formula, symmetry, measured, functional, result
orthorhombic TiPr₂O₅, Pnma, -, r2SCAN, K0 134 GPa
Ba2Zr7O16, R-3, -, r2SCAN+rVV10, ΔHf -3.71 eV atom⁻¹
orthorhombic CdC₆O₂N₁₀H₈, Fdd2, "volume 11.56 Å³/atom (293 K, diffraction)", r2SCAN+rVV10, average volume per atom 10.6 Å^3/atom
rhombohedral AsTe₃, R-3m, -, "r2SCAN+rVV10, with independent particles", extinction coefficient κ of the film at a wavelength of 193 nm 0.43; film RI at 193 nm 1.66
TeSe, P1, "Se0.5Te0.5 (alloy, P3121): optical gap 0.75 eV (approximate, nominal composition, optical absorption)", HSE06, theoretical minimum direct band gap 1.09 eV
tetragonal Be₂GeSiAs₄, I-4, -, r2SCAN, ΔHf -0.27 eV atom⁻¹
TiGeTe4, Cmc21, -, r2SCAN+rVV10, "phononic thermal conductivity κph parallel to the crystallographic a axis at 300 K from the BTE at the r2SCAN level 6.25 W/m-K; phonon thermal conductivity along b at 300 K from r²SCAN Boltzmann transport calculations 0.89 W/m-K; c-axis phonon thermal conductivity κph at T = 300 K (Boltzmann transport equation, r²SCAN meta-GGA) 2.20 W/m-K; thermal-conductivity-weighted median phonon mean free path at 300 K from r2SCAN BTE calculations 33.7 nm; average lattice thermal conductivity κL at 300 K without isotope scattering (Boltzmann transport equation, r2SCAN) 3.18 W/m-K; four-phonon contribution to the total scattering rate of heat-carrying phonons at 300 K (BTE, r2SCAN) 8.0 %"
orthorhombic hafnium(IV) sulfate, Pnma, -, Boltzmann equation in r2SCAN, "fraction of the phonon thermal conductivity carried by interband tunneling at 300 K (r2SCAN BTE) 40.61 %; mean phonon Γ/ω (r2SCAN, 300 K) 6.2 %"